DFT results

## monoclinic ordered Si₀.₅Ge₂.₅N₄ (space group Pm), +0.75% uniaxial strain along [001]
mBJ results
calculated band gap: 3.93 eV

## orthorhombic Al₂B₂N₃Sb (space group Amm2)
revPBE results
calculated band gap: 0.00 eV

## BaSrTi2O6 (space group P4mm), -1.6% biaxial strain in the (001) plane
PBE0+D3(BJ)-ATM results
calculated band gap: 4.13 eV
lab value: Ba0.5Sr0.5TiO3 (alloy, Pm-3m): optical gap 3.05 eV (film, spin-coated at 5500 rpm on Si, annealed at 850 C, Tauc plot from reflectance)

## triclinic ordered Ta₀.₂₅Nb₀.₇₅P (space group P1), C2 order
SCAN results
calculated band gap: 0.00 eV

## orthorhombic ordered Hf₀.₅Ti₀.₅Ge (space group Pmmn)
revPBE results
calculated band gap: 0.00 eV

## orthorhombic HfGeO₄ (space group Pmmm)
PBE0@PBE results
calculated band gap: 3.41 eV

## trigonal Al₂SrSi₂ (space group P3̄m1), +3% biaxial strain in the (0001) plane
PBE+D3(BJ) results
calculated band gap: 0.00 eV

## GeSb2SeTe3, sheet, -2.4% biaxial strain in its plane
HSE06 results
remark: doubtful: the step to a band edge, which was taken from another method's bands, may not hold here
calculated band gap: 0.76 eV

## monoclinic Sb₂S₃ (space group C2/m)
HSE06 results
calculated band gap: 1.73 eV
lab value: Sb2S3 (orthorhombic): band gap 1.7 eV (0 K, approximate)

## monoclinic AlGa₂In₃N₆ (space group Cm)
PBE results
calculated band gap: 0.72 eV

## Ga2PAs (space group Pmn21)
GW (G₀W₀@PBE) results
calculated band gap: 1.84 eV
lab value: GaP0.5As0.5 (alloy, F-43m): band gap 2.05 eV

## cubic InPdK (space group F4̄3m), at 4.5 GPa
PBE+SOC results
calculated band gap: 0.00 eV

## monoclinic Ti₃Ba₃O₈ (space group C2/m)
r2SCAN results
calculated band gap: 0.00 eV

## tetragonal ordered Hf₀.₂₅Zr₀.₇₅O₂ (space group P4̄m2)
mBJ results
calculated band gap: 5.08 eV

## tetragonal ZnMnTe₂ (space group P4̄m2)
HSE06 results
calculated band gap: 2.47 eV
lab value: ZnMnTe2 (alloy, F-43m): optical gap 2.0 eV (UV-vis-NIR absorption edge)

## rhombohedral ordered GaSe₀.₅S₀.₅ (space group R3m)
PBE+D3(BJ) results
calculated band gap: 1.14 eV

## monoclinic AuNaBr₃ (space group C2/m), +3.38% shear strain between [001] and [010]
HSE06 results
remark: doubtful: the step to a band edge, which was taken from another method's bands, may not hold here
calculated band gap: 0.79 eV

## Hf₂TiS₆, two-dimensional (2D) nanosheet
HSE06 results
calculated band gap: 1.35 eV

## diamond-cubic Ge (space group Fd3̄m)
LDA results
calculated band gap: 0.29 eV

## rhombohedral CrY₂CaO₆ (space group R3̄), at 8 GPa
LDA results
calculated band gap: 0.00 eV

## InAl2As3 (space group P3m1), on the lattice of GaAl2As3
GW (G₀W₀@PBE) results
calculated band gap: 1.46 eV

## Pb4SSe3 (space group Pm), at 2 GPa
HSE06@PBE results
calculated band gap: 1.10 eV

## monoclinic Pb₂CdMgO₄ (space group Pm)
PBEsol results
calculated band gap: 1.95 eV

## monoclinic ZnP₂O₆ (space group Cc)
HSE06@PBE results
calculated band gap: 6.88 eV